Calculated properties

EV93 predicts that Fe8MnPdPt2 (Amm2) ([001], [010] shear strain component = +2.25%) (remark: not the ground state) has a near-E_F spin polarization of -57.53 % and a largest local magnetic moment (spin contribution) of 3.569 μ_B.
r²SCAN predicts that Zr2OsCo (R-3m) (+3% biaxial strain in the (110) plane, other dimensions held) (remark: not the ground state) has a net magnetic moment μ of 0.00 μ_B/atom.
LDA predicts that MnPdP (Pmmn) (spins parallel) has a mean atomic volume of 12.6 Å3/atom.
r²SCAN+rVV10 gives Li3Nb4 (P6/mmm) a mean atomic volume of 16.4 Å3/atom.
MACE-MPA-0 (machine-learned potential) gives Al4Cu3Ir (P4/mmm) a Hill shear modulus of 41.06 GPa, an aggregate Young's modulus Y (VRH) of 112.7 GPa, an elastic modulus C11 of 158.0 GPa, an elastic modulus C12 of 139.0 GPa, an elastic modulus C13 of 133.6 GPa and an elastic modulus C33 of 197.8 GPa.
r²SCAN gives Ga2In2P3As (Cc) an enthalpy of formation of -0.40 eV atom⁻¹.
GGA-PBEsol predicts that RuSn5U (P4/mmm) has a mean atomic volume of 22.5 Å3/atom.
r²SCAN predicts that Ga2Nb3W3 (R32) ((11-20)-plane biaxial strain: +1.5%, cell clamped out of plane) has an electronic density of states near the Fermi level (within about 0.2 eV) of 0.982 states/eV per atom.
PET-OMAD-S+D3(BJ) (machine-learned potential) gives Br4LiY (P2/m) a Hill shear modulus of 9.81 GPa, an aggregate Young's modulus Y (VRH) of 25.28 GPa and a Poisson's ratio (Voigt–Reuss–Hill average) of 0.288.
PET-OMAD-S (machine-learned potential) gives Pt4Ta3 (I4/mmm) a Hill shear modulus of 72.31 GPa, an aggregate Young's modulus Y (VRH) of 197.6 GPa, an elastic modulus C11 of 298.8 GPa, an elastic modulus C12 of 278.3 GPa, an elastic modulus C13 of 164.0 GPa and an elastic modulus C33 of 403.6 GPa.
r²SCAN predicts that STeV (I2_12_12_1) has a net magnetic moment μ of 0.33 μ_B/atom.
PET-OMAD-S+D3(BJ) (machine-learned potential) gives MgS (P4_2/mnm) a mean atomic volume of 22.7 Å3/atom. Experimentally, MgS (Fm-3m) has a volume of 17.61 Å³/atom (diffraction).